With MACE-MPA-0 (machine-learned potential), we obtain for Sr2ScNbO6 (P4/mmm) a cell volume per atom of 13.8 Å³/atom.
Calculations on Tl<sub>2</sub>Ga<sub>2</sub>SeTe<sub>3</sub> (Fmm2, orthorhombic) (under uniaxial strain of +1.5% in the [100] direction) with DFT (PBEsol) yield a cell volume per atom of 28.6 Å³/atom.
With SevenNet-0 (machine-learned potential), we obtain for Mg<sub>5</sub>ZnO<sub>6</sub> (Cmmm, orthorhombic) a cell volume per atom of 9.7 Å³/atom.
With r2SCAN meta-GGA, we obtain for B2 CuZr (under uniaxial strain of +1% in the [110] direction) a cell volume per atom of 17.3 Å³/atom.
Calculations on PbSn<sub>4</sub>S<sub>5</sub> (I4/mmm, tetragonal) with DFT (PBE) yield a cell volume per atom of 25.7 Å³/atom.
With SevenNet-l3i5 (machine-learned potential), we obtain for ZrNbN<sub>2</sub> (P4/mmm, tetragonal) (biaxial ε<sub>∥</sub> = -3.6%, (110) plane) a cell volume per atom of 11.1 Å³/atom.
Calculations on SnPbSe2 (R-3m) with MACE-MPA-0 (machine-learned potential) yield a cell volume per atom of 29.0 Å³/atom.
With PET-OMat-S (machine-learned potential), we obtain for PbGa<sub>2</sub>O<sub>4</sub> (Cc, monoclinic) (biaxial ε<sub>∥</sub> = -1.5%, (001) plane) a cell volume per atom of 15.5 Å³/atom. When unstrained PbGa2O4 (P1) is measured, the volume is 15.07 Å³/atom (diffraction).